Task: estimate the DFT (r2SCAN) result for zinc-blende Si₀.₅Ge₀.₅ (at p = 4 GPa).
Answer: mean atomic volume 20.4 Å³ per atom

Q: What does DFT (r2SCAN) give for Hf₂WC₃ (space group I4/mmm)?
A: The mean atomic volume is 11.6 Å³ per atom.

Task: estimate the SCAN result for K₄HgP₂ (space group R-3m) (remark: doubtful: it includes the strain energy of another functional's geometry).
Answer: heat of formation -0.50 eV atom⁻¹

Q: What does PET-OMat-S (machine-learned potential) give for Li₂Pt (space group P6/mmm)?
A: The bulk modulus K is 68 GPa.

Task: estimate the GLLB-SC result for GaAlO3 (space group R3c) (-3% biaxial strain in the (0001) plane).
Answer: harmonic mean of the directional hole effective masses 1.767 m₀

Task: estimate the DFT (PBE) result for GeSi₂O₆ (space group C2) (biaxially strained by +3.6% in the (010) plane).
Answer: longest Si bond length in the first coordination shell 1.650 Å and out-of-plane strain normal to (010) -0.934 %

Q: What does PET-OMat-S (machine-learned potential) give for Ta₆C₅ (space group C2/m)?
A: The mean atomic volume is 12.1 Å³ per atom.

Q: What does DFT-LDA give for β-indium(II) selenide?
A: The VRH shear modulus G is 16.53 GPa, the polycrystalline Young's modulus (Hill) is 42.74 GPa, the elastic stiffness constant C11 is 70.49 GPa, the elastic stiffness constant C12 is 25.51 GPa and the elastic stiffness constant C13 is 18.18 GPa.

Q: What does DFT (PBE) give for cubic LaAlO3 (space group Pm-3m) (+0.8% uniaxial strain along [111])?
A: The energy relative to the unstrained structure is 0.753 meV atom⁻¹ and the σ_uniaxial (tensile > 0) is 2.770 GPa.

Q: What does WC give for PbVN₂ (space group R-3m) (at p = 12 GPa)?
A: The N(E) within ~0.2 eV of EF is 0.391 states/eV per atom and the average band velocity magnitude at EF is 4.116 10⁵ m/s.

Q: What does optB88-vdW give for CoAgCu6 (space group P4/mmm) (-3% biaxial strain in the (001) plane)?
A: The net magnetization is 0.13 μB/atom.

Task: estimate the MACE-MPA-0 (machine-learned potential) result for AgAu5Sn2 (space group Pm) (remark: doubtful: it relaxed to a cell whose proportions differ from the given one's by over 8%).
Answer: mean atomic volume 19.8 Å³ per atom

Task: estimate the HSE06@PBE result for Ge₃N₄ (trigermanium tetranitride) (space group P31c) ([0001] axis strained uniaxially by +2%).
Answer: theoretical band gap 3.36 eV

Experimentally, SrO (Fm-3m) has a volume of 17.19 Å³/atom (298 K, diffraction).
Q: What does DFT (PBE) give for B1 strontium monoxide?
A: The mean atomic volume is 17.4 Å³ per atom.

Task: estimate the DFT (PBE) result for Sr₃CdNb₂O₉ (space group P-3m1).
Answer: heat of formation -2.63 eV atom⁻¹

Task: estimate the LAK result for CoPd₂NiGe₄ (space group Pm) ([001] axis strained uniaxially by +1.5%).
Answer: N(E) within ~0.2 eV of EF 0.277 states/eV per atom

Q: What does DFT (PBEsol) give for LiSbZr2O6 (space group C2/m)?
A: The theoretical band gap is 2.32 eV.

Q: What does DFT (r2SCAN) give for a freestanding sheet of ordered Hf₀.₅Zr₀.₅S₂?
A: The ionization potential (IP) is 6.76 eV.

Q: What does DFT (r2SCAN) give for GeSi₅ (space group Pmma) ([010] axis strained uniaxially by -1.6%)?
A: The longest Si bond length in the first coordination shell is 2.397 Å and the mean lateral strain ε_lat is 0.314 %.

Q: What does rSCAN give for Pb₂HfTiO₆ (space group Fm-3m) (remark: doubtful: it includes the strain energy of another functional's geometry)?
A: The heat of formation is -2.62 eV atom⁻¹.

Q: What does MACE-MPA-0+D3(BJ) (machine-learned potential) give for Ga₄PAs₂Sb (space group P3m1)?
A: The heat of formation is -0.25 eV atom⁻¹.

Q: What does DFT (PBEsol) give for FeNi₃B₄ (space group Pm) (under +5.4% shear between [010] and [001])?
A: The average nearest-neighbor distance is 1.926 Å, the minimum first-shell coordination distance d_min of B is 1.768 Å and the longest B bond length in the first coordination shell is 1.826 Å.

Q: What does DFT (PBE) give for ordered Ge₀.₂₅Si₀.₇₅O₂ (space group C2/m) (biaxially strained by +1.5% in the (100) plane)?
A: The longest Si bond length in the first coordination shell is 1.873 Å and the out-of-plane strain normal to (100) is -1.335 %.

In the lab, Pd (Fm-3m) shows a volume of 14.75 Å³/atom (diffraction).
Q: What does rev-vdW-DF2 give for hcp palladium?
A: The mean atomic volume is 15.1 Å³ per atom.